bismuth manganese oxide (Bi12MnO20) (space group I222, no. 23); DFT-HSE06; computed direct gap Eg^dir 2.49 eV
strontium gallium oxide (Sr4Ga6O13) (space group I-43m, no. 217); DFT-HSE06; computed direct gap Eg^dir 4.36 eV; computed band gap including spin-orbit coupling 4.31 eV; calculated density 4.07 g/cm3; energy relative to the most stable decomposition products 49 meV atom⁻¹
manganese indium chloride (Mn3In2Cl8) (space group C2/m, no. 12); DFT-HSE06; computed direct gap Eg^dir 4.20 eV
AlBe4C4NSi2 (space group P3m1, no. 156); DFT-HSE06; computed direct gap Eg^dir 3.91 eV
Ba4V2O8Te (space group R-3m); DFT-r2SCAN; computed direct gap Eg^dir 1.91 eV
Ta4Mo2Re2O23 (space group R32); DFT-HSE06; computed direct gap Eg^dir 2.42 eV
Al2Li2Mg3Se5Te2 (space group P-3m1, no. 164); DFT-r2SCAN; computed direct gap Eg^dir 0.21 eV
GdO28Sn2TaV8 (space group Pc, no. 7); DFT-HSE06; computed direct gap Eg^dir 4.11 eV
AgKO14Sc2V4 (space group Pc, no. 7); DFT-HSE06; computed direct gap Eg^dir 4.48 eV; calculated density 3.04 g/cm3; energy relative to the most stable decomposition products 6 meV atom⁻¹
BrGdS (space group Pmmn, no. 59); DFT-HSE06; computed direct gap Eg^dir 3.79 eV
hafnium zirconium oxide (HfZr3O8) (space group P-4m2, no. 115); DFT-HSE06; computed direct gap Eg^dir 5.60 eV
lanthanum titanium oxide (La2TiO5) (space group P2_1/c, no. 14); DFT-HSE06; computed direct gap Eg^dir 4.39 eV; calculated density 6.52 g/cm3; energy relative to the most stable decomposition products 54 meV atom⁻¹; vs measured: La2TiO5 (Pnma): density 5500 kg/m³
silver neptunium oxide (AgNpO4) (space group Pbcm, no. 57); DFT-HSE06; computed direct gap Eg^dir 2.09 eV
calcium tin arsenide (Ca5Sn2As6) (space group Pbam, no. 55); DFT-HSE06; computed direct gap Eg^dir 0.90 eV
AlAsO6Sr2 (space group Fm-3m, no. 225); DFT-HSE06; computed direct gap Eg^dir 3.26 eV; computed band gap including spin-orbit coupling 3.26 eV
Ag2CdGeSe4 (space group I-4, no. 82); DFT-HSE06; computed direct gap Eg^dir 1.16 eV
Mg(NO3)2 (space group Pa-3); DFT-PBEsol; computed direct gap Eg^dir 3.87 eV
PbIr2S4 (space group Fd-3m); DFT-HSE06; computed direct gap Eg^dir 1.04 eV; computed band gap including spin-orbit coupling 0.74 eV
strontium zirconium fluoride (Sr5Zr3F22) (space group P2_12_12, no. 18); DFT-HSE06; computed direct gap Eg^dir 7.83 eV
potassium palladium sulfide (K2PdS) (space group Cmcm, no. 63); DFT-HSE06; computed direct gap Eg^dir 1.33 eV; computed band gap including spin-orbit coupling 1.32 eV; calculated density 3.54 g/cm3; energy relative to the most stable decomposition products -12 meV atom⁻¹
HfN2TeTh (space group Pmmm, no. 47); DFT-HSE06; computed direct gap Eg^dir 1.79 eV
cesium lead fluoride (space group Pnma, no. 62); DFT-HSE06; computed direct gap Eg^dir 4.19 eV; calculated density 5.82 g/cm3; energy relative to the most stable decomposition products -13 meV atom⁻¹; vs measured: CsPbF3 (Pm-3m): density 6 g/cm³
lanthanum platinum oxide (La2Pt2O7) (space group Fd-3m, no. 227); DFT-HSE06; computed direct gap Eg^dir 2.92 eV
indium aluminum oxide (InAlO3) (space group Pnma, no. 62); DFT-r2SCAN; computed direct gap Eg^dir 3.21 eV
Ag2Al4BiCuO12 (space group P-1, no. 2); DFT-HSE06; computed direct gap Eg^dir 1.89 eV
BrI3Ta (space group C2/m, no. 12); DFT-HSE06; computed direct gap Eg^dir 1.19 eV; computed band gap including spin-orbit coupling 1.04 eV; calculated density 5.21 g/cm3; energy relative to the most stable decomposition products 49 meV atom⁻¹
MnAs2O6 (space group P-31m); DFT-HSE06; computed direct gap Eg^dir 3.76 eV
Pr2S2Se (space group Pnma, no. 62); HSE06+D3 (remark: 4f levels left out); computed direct gap Eg^dir 1.06 eV; computed band gap including spin-orbit coupling 1.02 eV
magnesium tin selenide (Mg2Sn3Se8) (space group P2/c, no. 13); r2SCAN+rVV10; computed direct gap Eg^dir 0.61 eV
Sr3BSbN2 (space group P212121); DFT-HSE06; computed direct gap Eg^dir 1.23 eV; computed band gap including spin-orbit coupling 1.21 eV
lanthanum(III) tungstate (space group Pbcn, no. 60); DFT-HSE06; computed direct gap Eg^dir 6.31 eV; calculated density 4.15 g/cm3; energy relative to the most stable decomposition products -29 meV atom⁻¹; vs measured: La2W3O12 (C2/c): density 6570 kg/m³
SiP (space group Cmc21); DFT-HSE06; computed direct gap Eg^dir 2.43 eV; calculated density 2.11 g/cm3; energy relative to the most stable decomposition products -66 meV atom⁻¹; vs measured: band gap 1.71 eV, density 2.4 g/cm³ (powder)